Calculated properties

With PET-MAD-S 1.6 (machine-learned potential), we obtain for LiPoO2Br (P2_1/m, no. 11) a volume per atom of 18.7 A^3/atom.
With GGA-PBEsol, we obtain for a neutral vacant Cs site (VCs) in CsCu4Se3 (P4/mmm, no. 123) (32-atom cell, from the pure elements) a defect formation energy of 2.24 eV.
Calculations on substitutional N on the C site (NC) (site 1 of 4) in Si7C4Ge3 (P1, no. 1) (1 in 8) with HSE (remark: doubtful: the cell isn't fully relaxed) yield a ΔE_sub of -0.15 eV.
Calculations on a neutral vacant In site (VIn) (6-fold site) in CdZnIn4O8 (R3m, no. 160) (28-atom cell) with GGA-PBEsol yield a net spin magnetisation per cell of 3 Bohr magnetons and a maximum atom-resolved spin moment of 0.503 Bohr magnetons.
With GGA-PBEsol, we obtain for Y10FeNiTe8 (P4/m, no. 83) (remark: doubtful: the cell and its end members may not have kept one structure) an energy relative to the composition-weighted average of Y5NiTe4 and Y5FeTe4 in their I4/m forms of 3.085 meV atom⁻¹.
Calculations on P substituting for Al in rhombohedral LaAlO3 (R-3c) (25% P) with r²SCAN+rVV10 yield a calculated largest Eg near the Fermi energy of 2.708 eV and a calculated electronic gap between occupied and empty levels of 2.708 eV. When undoped LaAlO3 (R-3c) is measured, the band gap is 5.6 eV (single crystal, optical measurement).
Calculations on the (100) surface of PdAgO2 (C2/m, no. 12) (11.5 Å film) with r²SCAN yield a surface energy γ of 1.04 J/m².
With HSE, we obtain for a neutral Ge vacancy (next to 2 Ge and 2 Si) in Si3Ge2Sn (P1) (48-atom cell, from the pure elements) (remark: doubtful: it includes the strain energy of another functional's geometry) a defect formation energy of 1.57 eV.
With PET-MAD-S 1.6 (machine-learned potential), we obtain for the (100) surface of TiRuSi (Pnma, no. 62) (9.0 Å film) a surface energy γ of 2.74 J/m².
Calculations on the (010) surface of Sr2AlGeP (P21/m) (16.9 Å film) with PET-OMAD-S (machine-learned potential) yield a surface energy γ of 0.84 J/m².
With GGA-PBEsol, we obtain for a neutral vacant P site (VP) in AgHgPS4 (Pc, no. 7) (28-atom cell, from the pure elements) a defect formation energy of 3.21 eV.
Calculations on Zn substituting for Au in PdAuAg6 (P-6m2) (1 in 6) with DFT-LDA (remark: doubtful: it includes the strain energy of another functional's geometry) yield a ΔE_sub of -0.10 eV.
Calculations on CdMg2HgS3Se (Amm2) with r²SCAN yield a hole effective mass (harmonic mean over directions) of 0.468 m₀ and an energy relative to the composition-weighted average of CdHg3S3Se and CdMg3S3Se in their Amm2 forms of 6.671 meV atom⁻¹.
With vdW-DF3-opt1, we obtain for the (010) surface of Pb5SnS6 (C2/m, no. 12) (18.7 Å film) a workfunction of 4.22 eV.
Calculations on ZnMoO4 (C2/c, no. 15) with rVV10 yield an electron effective mass of 3.54 m₀.
Calculations on the (111) surface of Pd3Cu (Pm-3m, no. 221) (11.0 Å film) with r²SCAN yield a workfunction of 5.12 eV.
With MACE-MPA-0 (machine-learned potential), we obtain for La2Zr3Zn2 (R3m) (remark: without LO-TO splitting) a maximum zone-center phonon frequency (no LO-TO splitting) of 161 1/cm.
Calculations on the (11-20) surface of In2Ga2N3As (P3m1) (8.9 Å film) with SevenNet-0 (machine-learned potential) yield a surface energy γ of 0.44 J/m².
With GGA-PBEsol, we obtain for La2Ni2Ga (Cmmm, no. 65) a volume per atom of 20.6 A^3/atom.
Calculations on In3AlP2SbAs (Cm, no. 8) with mBJ yield a hole effective mass (harmonic mean over directions) of 0.226 m₀.
Calculations on a neutral vacant Sb site (VSb) (site 2 of 2) in Ga7As5Sb2 (P1, no. 1) (28-atom cell, from the pure elements) with GGA-PBEsol yield a defect formation energy of 2.50 eV.
Calculations on TiFeSi (P-62m, no. 189) with GGA-PBEsol yield a maximum atom-resolved spin moment of 0.871 Bohr magnetons.
Calculations on substitutional Cl on the Se site (ClSe) (site 2 of 5) in Cd7ZnSe5Te3 (Pm, no. 6) (1 in 10) with HSE (remark: doubtful: it includes the strain energy of another functional's geometry) yield a ΔE_sub of 0.83 eV.
Calculations on marcasite-type RuP2 (Pnnm, no. 58) with MACE-MPA-0 (machine-learned potential) yield a volume per atom of 14.7 A^3/atom. Measurements on it find a volume of 14.42 Å³/atom (diffraction).